formula & space group & case & expt. & functional & result \\
\hline
Ni$_2$GaAl & Fm-3m & - & - & DFT-PBEsol & a-axis length 5.732 Å; D$_{calc}$ 7.550 g cm⁻³; average nearest-neighbor distance ⟨d$_{NN}$⟩ 2.482 Å \\
InFeO$_3$ & P6$_3$/mmc & - & a = 3.326, c = 12.191 Å (298 K, synchrotron X-ray powder diffraction) & DFT-PBEsol & a-axis length 3.306 Å; c 11.81 Å; D$_{calc}$ 6.495 g cm⁻³; average nearest-neighbor distance ⟨d$_{NN}$⟩ 1.960 Å; shortest center-to-vertex distance in the O coordination polyhedron 1.904 Å; longest O bond length in the first coordination shell 1.909 Å \\
NiFe & C2/m & - & NiFe (tetrataenite, P4/mmm): density = 8.28 g/cm³ & DFT-PBE & a-axis length 9.357 Å; unit-cell edge length b 2.509 Å; c 4.378 Å; D$_{calc}$ 8.373 g cm⁻³; average nearest-neighbor distance ⟨d$_{NN}$⟩ 2.502 Å; angle between the a and c axes of the conventional cell 117.8 degrees \\
cubic SrF2 & Fm-3m & - & a = 5.8 Å (fluorite type), density = 4.24 g/cm³ (theoretical full density) & DFT-PBE & a-axis length 5.848 Å; D$_{calc}$ 4.172 g cm⁻³; average nearest-neighbor distance ⟨d$_{NN}$⟩ 2.532 Å; shortest center-to-vertex distance in the F coordination polyhedron 2.532 Å; longest F bond length in the first coordination shell 2.532 Å \\
ScGe$_2$SbS$_5$ & P3m1 & - & - & rev-vdW-DF2 & a-axis length 3.808 Å; c 15.31 Å; D$_{calc}$ 4.079 g cm⁻³; average nearest-neighbor distance ⟨d$_{NN}$⟩ 2.628 Å; shortest center-to-vertex distance in the S coordination polyhedron 2.511 Å; longest S bond length in the first coordination shell 2.929 Å \\
CoNi$_2$Si$_6$ & Immm & ε_[100] = -3%, uniaxial & - & DFT-PBEsol & a-axis length 3.666 Å; unit-cell edge length b 5.437 Å; c 11.34 Å; D$_{calc}$ 5.067 g cm⁻³; average nearest-neighbor distance ⟨d$_{NN}$⟩ 2.293 Å; shortest center-to-vertex distance in the Co coordination polyhedron 2.284 Å \\
NdLa & R-3m & +1.5% equibiaxial strain in (0001) & - & DFT-PBE & a-axis length 3.737 Å; c 17.95 Å; D$_{calc}$ 6.496 g cm⁻³; average nearest-neighbor distance ⟨d$_{NN}$⟩ 3.689 Å; shortest center-to-vertex distance in the La coordination polyhedron 3.689 Å; longest La bond length in the first coordination shell 3.737 Å \\
antifluorite Rb2S & Fm-3m & at 2 GPa & Rb2S (antifluorite, Fm-3m) at ambient pressure: a = 7.65 Å; Rb2S (cubic, Fm-3m) at ambient pressure: density = 2.91 g/cm³ (298 K) & DFT-PBEsol & a-axis length 7.447 Å; D$_{calc}$ 3.265 g cm⁻³; average nearest-neighbor distance ⟨d$_{NN}$⟩ 3.225 Å; shortest center-to-vertex distance in the S coordination polyhedron 3.225 Å; longest S bond length in the first coordination shell 3.225 Å; ΔV/V$_0$ -8.787 % \\
indium(III) phosphide (InP) & - & - & a = 5.869 Å (zincblende, table headed low temperature), density = 4.79 g/cm³ (300 K) & DFT-PBE & a-axis length 5.965 Å; D$_{calc}$ 4.564 g cm⁻³; average nearest-neighbor distance ⟨d$_{NN}$⟩ 2.583 Å \\
ZrSiC$_2$ & R3m & +1.5% equibiaxial strain in (0001) & - & DFT-PBE & a-axis length 3.364 Å; c 16.85 Å; D$_{calc}$ 4.324 g cm⁻³; average nearest-neighbor distance ⟨d$_{NN}$⟩ 1.991 Å; shortest center-to-vertex distance in the C coordination polyhedron 1.901 Å; longest C bond length in the first coordination shell 2.250 Å \\
W2Co2CuAl3 & Pmmm & -0.75% biaxial strain in the (100) plane & - & DFT-PBE & a-axis length 3.679 Å; unit-cell edge length b 3.972 Å; c 7.335 Å; D$_{calc}$ 9.762 g cm⁻³; average nearest-neighbor distance ⟨d$_{NN}$⟩ 2.578 Å; shortest center-to-vertex distance in the W coordination polyhedron 2.573 Å \\
HgZn$_4$Se$_4$Te & Imm2 & -1.2% equibiaxial strain in (001) & - & DFT-PBE & a-axis length 4.139 Å; unit-cell edge length b 4.139 Å; c 30.16 Å; D$_{calc}$ 5.821 g cm⁻³; average nearest-neighbor distance ⟨d$_{NN}$⟩ 2.529 Å; shortest center-to-vertex distance in the Te coordination polyhedron 2.631 Å \\
LiO$_8$ & C2/m & +2% equibiaxial strain in (001) & - & PBE+D3(BJ) & a-axis length 8.150 Å; unit-cell edge length b 6.101 Å; c 4.203 Å; D$_{calc}$ 2.319 g cm⁻³; average nearest-neighbor distance ⟨d$_{NN}$⟩ 1.348 Å; longest O bond length in the first coordination shell 1.260 Å \\
CsGaTe$_2$ & C2/c & -3% equibiaxial strain in (010) & - & DFT-PBEsol & a-axis length 11.48 Å; unit-cell edge length b 12.19 Å; c 17.32 Å; D$_{calc}$ 5.091 g cm⁻³; average nearest-neighbor distance ⟨d$_{NN}$⟩ 2.885 Å; shortest center-to-vertex distance in the Ga coordination polyhedron 2.597 Å \\
Mg$_4$HfSiO$_8$ & C2/m & ε_[010] = -2%, uniaxial & - & DFT-PBE & a-axis length 10.51 Å; unit-cell edge length b 5.851 Å; c 6.021 Å; D$_{calc}$ 4.717 g cm⁻³; average nearest-neighbor distance ⟨d$_{NN}$⟩ 1.910 Å; shortest center-to-vertex distance in the O coordination polyhedron 1.802 Å \\
SrPbTi$_2$O$_6$ & Fm-3m & ε_[111] = +1.5%, uniaxial & - & DFT-PBE & a-axis length 7.932 Å; D$_{calc}$ 6.478 g cm⁻³; average nearest-neighbor distance ⟨d$_{NN}$⟩ 2.144 Å; shortest center-to-vertex distance in the O coordination polyhedron 1.983 Å; longest O bond length in the first coordination shell 1.983 Å; average transverse strain -0.366 % \\
WMoN$_2$ & P6$_3$/mmc & - & - & DFT-PBE & a-axis length 2.854 Å; c 11.53 Å; D$_{calc}$ 12.57 g cm⁻³; average nearest-neighbor distance ⟨d$_{NN}$⟩ 2.177 Å; shortest center-to-vertex distance in the N coordination polyhedron 2.166 Å; longest N bond length in the first coordination shell 2.213 Å \\
NiSn$_3$Sb & P4$_2$/mnm & - & - & DFT-PBE & a-axis length 10.98 Å; c 3.924 Å \\
Mo$_2$Se$_3$Te & P3m1 & ε_[0001] = +1.5%, uniaxial & - & PBE+D3(BJ) & a-axis length 3.328 Å; c 13.16 Å; D$_{calc}$ 7.317 g cm⁻³; average nearest-neighbor distance ⟨d$_{NN}$⟩ 2.564 Å; shortest center-to-vertex distance in the Te coordination polyhedron 2.705 Å; longest Te bond length in the first coordination shell 2.705 Å \\
TaWCN & R3m & ε_[0001] = -1.5%, uniaxial & - & DFT-PBEsol & a-axis length 3.131 Å; c 14.98 Å; D$_{calc}$ 15.30 g cm⁻³; average nearest-neighbor distance ⟨d$_{NN}$⟩ 2.137 Å; shortest center-to-vertex distance in the C coordination polyhedron 2.083 Å; longest C bond length in the first coordination shell 2.166 Å \\
PaIr$_3$ & Pm-3m & - & a = 4.047 Å (diffraction) & DFT (r2SCAN) & a-axis length 4.063 Å; D$_{calc}$ 19.99 g cm⁻³; average nearest-neighbor distance ⟨d$_{NN}$⟩ 2.873 Å; shortest center-to-vertex distance in the Pa coordination polyhedron 2.873 Å; longest Pa bond length in the first coordination shell 2.873 Å \\
TaNbO4 & Cmmm & - & - & DFT (r2SCAN) & a-axis length 6.990 Å; unit-cell edge length b 6.999 Å; c 2.892 Å; D$_{calc}$ 7.929 g cm⁻³; average nearest-neighbor distance ⟨d$_{NN}$⟩ 2.012 Å; shortest center-to-vertex distance in the Nb coordination polyhedron 2.030 Å \\
FePb$_2$TaO$_6$ & C2/m & - & - & DFT-PBEsol & a-axis length 9.744 Å; unit-cell edge length b 5.638 Å; c 5.684 Å; D$_{calc}$ 9.781 g cm⁻³; average nearest-neighbor distance ⟨d$_{NN}$⟩ 2.110 Å \\
InGa$_2$As$_3$ & P3m1 & - & - & DFT-PBEsol & a-axis length 4.104 Å; c 10.09 Å; D$_{calc}$ 5.402 g cm⁻³; average nearest-neighbor distance ⟨d$_{NN}$⟩ 2.479 Å \\